{"formula": "ordered Mg0.5Zn0.5F2", "sg": "Cmmm", "xc": "r²SCAN", "theoretical E_g^dir [eV]": 5.587}
{"formula": "lithium tantalum niobium oxide Li2TaNbO6", "sg": "Fm-3m", "case": "at 5 GPa", "xc": "WC", "theoretical E_g^dir [eV]": 2.031}
{"formula": "t-zirconium(IV) oxide", "case": "-1.2% uniaxial strain along [001]", "experimental value": "ZrO2 (tetragonal, P42/nmc): smallest direct gap = 5.87 eV (film, nanostructure, 5 nm layers in Al2O3 nanolaminate, Al2O3 absorption subtracted, optical transmission and reflection)", "xc": "PBE+SOC", "theoretical E_g^dir [eV]": 4.016}
{"formula": "rock-salt SrSe", "sg": "Fm-3m", "experimental value": "smallest direct gap = 4.47 eV (NaCl type, single crystal, 2 K, direct gap at X point)", "xc": "GW (G0W0 from PBE)", "theoretical E_g^dir [eV]": 4.171}
{"formula": "cadmium mercury zinc selenide CdHgZn2Se4", "sg": "P3m1", "xc": "HSE06@PBE", "theoretical E_g^dir [eV]": 0.877}
{"formula": "rock-salt sodium fluoride", "sg": "Fm-3m", "case": "+0.75% biaxial strain in the (111) plane", "experimental value": "unstrained NaF (Fm-3m): band gap = 11.5 eV (approximate)", "xc": "PBEsol", "theoretical E_g^dir [eV]": 6.147}
{"formula": "ordered Hf0.5Zr0.5Se2", "sg": "P-4m2", "case": "at 1 GPa", "xc": "HSE06@PBE", "theoretical E_g^dir [eV]": 1.185}
{"formula": "yttrium lutetium oxide Y3LuO6", "sg": "R3", "case": "+3.6% biaxial strain in the (0001) plane", "xc": "PBE", "theoretical E_g^dir [eV]": 3.797}
{"formula": "AlInN2", "sg": "P-4m2", "case": "on the lattice of ScInN2", "experimental value": "Al0.5In0.5N (alloy, wurtzite, P63mc): optical gap = 2.56 eV (film, sputtered on sapphire, degenerate n-type 10^20-10^21 cm-3, Burstein-Moss shifted)", "xc": "GW (G0W0 from PBEsol)", "theoretical E_g^dir [eV]": 0.979}
{"formula": "GeSiO4", "sg": "Cmmm", "xc": "HSE06", "theoretical E_g^dir [eV]": 4.881}
{"formula": "ordered Ga0.875Al0.125P", "sg": "P3m1", "case": "-3% biaxial strain in the (0001) plane", "xc": "r²SCAN", "theoretical E_g^dir [eV]": 2.387}
{"formula": "MgHgF4", "sg": "Cmmm", "xc": "HSE06@PBE", "theoretical E_g^dir [eV]": 4.384}
{"formula": "gamma-GaSe", "sg": "R3m", "case": "-2% biaxial strain in the (0001) plane", "experimental value": "unstrained GaSe (R3m): band gap = 2.1 eV (Photoluminescence)", "xc": "HSE06@PBE", "theoretical E_g^dir [eV]": 2.251}
{"formula": "SnGeSi2O8", "sg": "Imm2", "case": "-1% biaxial strain in the (010) plane", "xc": "HSE06", "theoretical E_g^dir [eV]": 4.900}
{"formula": "SrCaGaNbO6", "sg": "I-4", "xc": "HSE06@PBE", "theoretical E_g^dir [eV]": 5.574}
{"formula": "zirconium platinum sulfide ZrPtS4", "sg": "P2/m", "xc": "GW (G0W0 from PBE)", "theoretical E_g^dir [eV]": 1.540}
{"formula": "ordered Hf0.5Zr0.5O2", "sg": "P-4m2", "xc": "PBEsol", "theoretical E_g^dir [eV]": 4.322}
{"formula": "ScGaAl2N4", "sg": "P3m1", "xc": "GW (G0W0 from PBE)", "theoretical E_g^dir [eV]": 4.366}
{"formula": "LaScSi2O7", "sg": "C2", "xc": "PBE0", "theoretical E_g^dir [eV]": 7.493}
{"formula": "calcium lanthanum titanium oxide CaLa2TiO6", "sg": "P21/c", "case": "-1.5% uniaxial strain along [010]", "xc": "PBEsol", "theoretical E_g^dir [eV]": 3.331}
{"formula": "wurtzite gallium(III) antimonide", "sg": "P63mc", "case": "at 4 GPa", "experimental value": "GaSb (P63mc): band gap = 0.84 eV (nanostructure, monochromated valence EELS onset)", "xc": "LDA", "remark": "doubtful: the gap is so narrow that the bands may be crossed or inverted", "theoretical E_g^dir [eV]": 0.138}
{"formula": "WSe2", "case": "sheet, on the lattice of WS2", "xc": "HSE06@PBE", "theoretical E_g^dir [eV]": 2.733}
{"formula": "InGaPAs", "sg": "R3m", "xc": "HSE06@PBE", "theoretical E_g^dir [eV]": 0.762}
{"formula": "Zn3SO2", "sg": "Cmc21", "xc": "PBEsol", "theoretical E_g^dir [eV]": 1.256}
{"formula": "MgScS2I", "sg": "I-4m2", "case": "on the lattice of MgScSe2I", "xc": "GW (G0W0 from PBE)", "theoretical E_g^dir [eV]": 3.416}
{"formula": "LuNbO4", "sg": "P-4m2", "xc": "GW (G0W0 from PBE)", "remark": "doubtful: the step to a band edge, which was taken from another method's bands, may not hold here", "theoretical E_g^dir [eV]": 1.667}
{"formula": "high quartz (silicon(IV) oxide)", "experimental value": "SiO2 (P42/mnm): optical gap = 8.75 eV (single crystal, 290 K, optical absorption threshold)", "xc": "PBE0@PBE", "theoretical E_g^dir [eV]": 8.488}
{"formula": "SnC", "sg": "P63mc", "xc": "LDA (VWN)", "theoretical E_g^dir [eV]": 0.911}
{"formula": "HfZr3S8", "sg": "I-42m", "case": "at 1.5 GPa", "xc": "r²SCAN", "theoretical E_g^dir [eV]": 1.451}
{"formula": "SrSnHf2O6", "sg": "P4/mmm", "xc": "r2SCAN+rVV10", "theoretical E_g^dir [eV]": 3.328}
{"formula": "barium zirconium titanium oxide Ba2ZrTiO6", "sg": "P4/mmm", "xc": "revPBE", "theoretical E_g^dir [eV]": 2.072}
{"formula": "Si5GeN8", "sg": "Cc", "xc": "WC", "theoretical E_g^dir [eV]": 4.303}